K2CuI (No. 63)
functional: r²SCAN
E_f: -0.68 eV atom⁻¹

Na3InP2 (No. 72), ε_biax = -3% in the (001) plane, all other strains zero
functional: DSH
theoretical energy band gap: 1.97 eV
measured: unstrained Na3InP2 (P21/c): band gap = 1.37 eV (powder, UV-Vis reflectance)

SnC (P42/mnm), -0.5% uniaxial strain along [001]
functional: rev-vdW-DF2
mean atomic volume: 17.0 Å3/atom

TiAuZn2 (F-43m)
functional: GGA-PBEsol
C44: 73.91 GPa
Drude plasma energy ħω_p averaged over directions: 4.302 eV
direction-averaged ρλ: 12.86 10⁻¹⁶ Ω m²
isotropic Poisson ratio (VRH): 0.399

CaCu2Sn2 (No. 12), uniaxial [001] strain of -1.5%
functional: DFT-LDA
mean atomic volume: 20.0 Å3/atom

In5P4As (No. 44)
functional: r²SCAN
average electron effective mass: 0.06 m_0

ZrCuAg2 (No. 139)
functional: GGA-PBEsol
bulk modulus: 132 GPa

LaCuGa (No. 12)
functional: HSE
DOS near E_F (about ±0.2 eV): 0.514 states/eV per atom

NaBeAs (P4/nmm)
functional: PET-OMat-S+D3(BJ) (machine-learned potential)
remark: without LO-TO splitting
maximum zone-center phonon frequency (no LO-TO splitting): 535 1/cm

Rb2BeO2 (No. 72)
functional: BEEF-vdW
theoretical lowest direct bandgap: 2.032 eV

Co8SiGe (P4/m)
functional: r²SCAN
mean atomic volume: 11.1 Å3/atom

GaAl2P3 (Pmn21)
functional: PET-OMat-S (machine-learned potential)
mean atomic volume: 20.9 Å3/atom

GaAlSb2 (No. 160), biaxial ε_∥ = +1.2%, (0001) plane
functional: CAM-B3LYP
theoretical lowest direct bandgap: 2.908 eV

Cd3Hg3Se5Te (P3m1)
functional: GGA-PBEsol
theoretical energy band gap: 0.00 eV

Ga2AlP3 (No. 119)
functional: r²SCAN
cell length a: 3.862 Å
lattice parameter c: 16.35 Å
volumetric mass density: 3.532 g/cm3
mean nearest-neighbor separation: 2.362 Å
shortest Al–neighbor distance in the first coordination shell: 2.363 Å
distance from Al to its farthest first-shell neighbor: 2.363 Å

BaCu2S2 (No. 141), biaxial ε_∥ = -1%, (001) plane
functional: r²SCAN
E(ε) − E(0): 1.084 meV atom⁻¹
mean in-plane stress (negative in compression): -0.707 GPa

LiYS2 (R3m)
functional: rSCAN
remark: doubtful: it includes the strain energy of another functional's geometry
E_f: -2.07 eV atom⁻¹

LaYCu2Se4 (No. 164)
functional: r2SCAN+D3(BJ)
remark: without LO-TO splitting
maximum zone-center phonon frequency (no LO-TO splitting): 332 1/cm

CaPdO3 (No. 186)
functional: MS1
hole effective mass m_h* harmonically averaged over directions: 2.144 m_0

La3MgN (P4/mmm), on the lattice of La3ZnN
functional: r²SCAN
basal-plane resistivity due to electron-phonon scattering at room temperature: 45.74 μΩ cm
phonon-limited electrical resistivity ρ_c at room temperature: 74.30 μΩ cm
λ_e-ph: 0.900
mean free path of electrons at room temperature: 2.959 nm

Ba2BiNbO6 (No. 12), uniaxial [001] strain of +0.8%
functional: r²SCAN
frequency of the lowest Γ-point optical mode (negative values denote imaginary frequencies): 36.91 1/cm
mean clamped-ion dielectric constant: 5.475
directionally averaged long-wavelength refractive index: 2.340

Se3S (No. 1)
functional: HSE06+D3
largest normal-mode wavenumber at the simulation cell's Brillouin-zone center: 414.0 1/cm
mixing energy relative to S and Se in the C2221 structure: 20.78 meV atom⁻¹

Hg2GeSiBi4 (No. 82)
functional: rev-vdW-DF2
theoretical energy band gap: 0.00 eV

Ca2HgO3 (No. 166)
functional: GGA-PBEsol
E_f: -2.22 eV atom⁻¹

GaSnSb (No. 164), uniaxial [1-100] strain of +1.5%
functional: GGA-PBEsol
DOS near E_F (about ±0.2 eV): 0.050 states/eV per atom
E(ε) − E(0): 1.268 meV atom⁻¹
longitudinal stress in uniaxial tension (+) or compression (−): 0.887 GPa

HgGa4P4Te (No. 160)
functional: HSE
mean atomic volume: 22.7 Å3/atom

Si3C (No. 12), biaxial ε_∥ = +0.75%, (001) plane
functional: r²SCAN
theoretical energy band gap: 0.00 eV

Au7Ge (No. 225)
functional: HSE
theoretical energy band gap: 0.00 eV

MgCdHgS3 (No. 44)
functional: GGA-PBEsol
remark: doubtful
mean clamped-ion dielectric constant: 6.465
directionally averaged long-wavelength refractive index: 2.543

HgZn4Te5 (R3m), +3% uniaxial strain along [1-100], other dimensions held
functional: HSE
theoretical lowest direct bandgap: 1.123 eV
E(ε) − E(0): 6.392 meV atom⁻¹
longitudinal stress in uniaxial tension (+) or compression (−): 2.210 GPa

Al2PSb (No. 160), under 3 GPa pressure
functional: GGA-PBEsol
frequency of the lowest Γ-point optical mode (negative values denote imaginary frequencies): 35.50 1/cm
average lattice thermal conductivity at room temperature: 15.14 W m-1 K-1
lattice thermal conductivity κ_⊥ (normal to c) at room temperature: 18.74 W m-1 K-1
average κ_L at room temperature (isotopically pure): 15.27 W m-1 K-1

NaAgO2 (No. 15)
functional: r²SCAN
mean atomic volume: 14.8 Å3/atom